[HSE06 hybrid DFT] Au2TlKI4 in I222, -3.6% (010) biaxial strain, out-of-plane dimension fixed: theoretical bandgap energy = 3.37 eV
[r2SCAN meta-GGA] NiFe in P42/mmc, started as Pmmm: theoretical bandgap energy = 0.00 eV
[DFT (PBEsol)] NbAu3S2Se2 in Cmm2: theoretical bandgap energy = 0.43 eV
[r2SCAN meta-GGA] Cd2SrN2 in P-3m1: theoretical bandgap energy = 0.00 eV
[DFT (PBEsol)] PdSn3 in Pmmn, -1% biaxial strain in the (001) plane: theoretical bandgap energy = 0.00 eV
[HSE06+D3] CClN in I4mm, at 4.5 GPa: theoretical bandgap energy = 5.92 eV
[DFT (PBEsol)] Ni3Fe4 in I4/mmm: theoretical bandgap energy = 0.00 eV
[HSE06 hybrid DFT] CdLiKSe2 in C2/m: theoretical bandgap energy = 2.43 eV
[HSE06 hybrid DFT] IrY6S12 in R-3: theoretical bandgap energy = 0.00 eV
[r2SCAN meta-GGA] ZnCaSrP2 in Cmc2_1: theoretical bandgap energy = 1.17 eV
[HSE06 hybrid DFT] Cd5SeTe4 in I-4m2: theoretical bandgap energy = 1.39 eV [experiment: Cd5SeTe4 (alloy, F-43m): band gap = 1.43 eV (photoluminescence)]
[HSE06 hybrid DFT] Ag3Sb2 in Ibam: theoretical bandgap energy = 0.00 eV
[HSE06 hybrid DFT] Pt5Rh in Cmmm: theoretical bandgap energy = 0.00 eV
[DFT (PBEsol)] Rb2Pb2PAs in P3m1: theoretical bandgap energy = 0.51 eV
[HSE06 hybrid DFT] Au6InAl in P4/mmm, on the lattice of Pt6InAl: theoretical bandgap energy = 0.00 eV
[DFT (PBEsol)] SnGa2Te in I-42d: theoretical bandgap energy = 0.00 eV
[DFT-LDA] ZnSn2PbS4 in Pmm2: theoretical bandgap energy = 0.00 eV
[r2SCAN meta-GGA] Lu2Ge2O5 in P-3m1, on the lattice of Sc2Ge2O5: theoretical bandgap energy = 1.09 eV
[WC] In5MnLa in P4/mmm, (100) in-plane biaxial strain of +1%: theoretical bandgap energy = 0.00 eV
[evGW@r2SCAN] Ga4Si3GeO14 in R-3m: theoretical bandgap energy = 4.37 eV
[DFT (PBEsol)] FeCo5Al4 in P4/mmm: theoretical bandgap energy = 0.00 eV
[PBE0] MgHgCdS3 in P3m1: theoretical bandgap energy = 2.32 eV
[HSE06 hybrid DFT] Cd2Zn3S4Te in R3m: theoretical bandgap energy = 0.47 eV
[r2SCAN meta-GGA] PbCdSe2 in P3m1: theoretical bandgap energy = 1.09 eV
[r2SCAN+rVV10] Ir2BaBAs in I4mm, [110], [001] shear strain component = +3.6%: theoretical bandgap energy = 0.00 eV
[DFT (PBEsol)] Pt4FeMn3 in P4/mmm (remark: not the ground state): theoretical bandgap energy = 0.00 eV
[DFT-LDA] rock-salt germanium(II) sulfide, 2 GPa: theoretical bandgap energy = 0.00 eV [experiment: GeS (Pnma) at ambient pressure: band gap = 1.8 eV (300 K)]
[evGW@r2SCAN] PbSnGe4Si10 in Amm2, +1.5% (010) biaxial strain, out-of-plane dimension fixed: theoretical bandgap energy = 0.73 eV
[r2SCAN meta-GGA] PbAgCs2Br5Cl in I4mm: theoretical bandgap energy = 0.00 eV
[SG4] rhombohedral barium bismuth oxide, [0001], [11-20] shear strain component = +2.4% (remark: doubtful: the cells may differ in a second way, such as a distortion that only some of them made, so their differences needn't come from the stated change): theoretical bandgap energy = 0.27 eV
[TPSSh] RuAg2O2F4 in C2/m: theoretical bandgap energy = 1.57 eV
[sX-LDA] Sn2GeTe6 in P-3m1: theoretical bandgap energy = 0.00 eV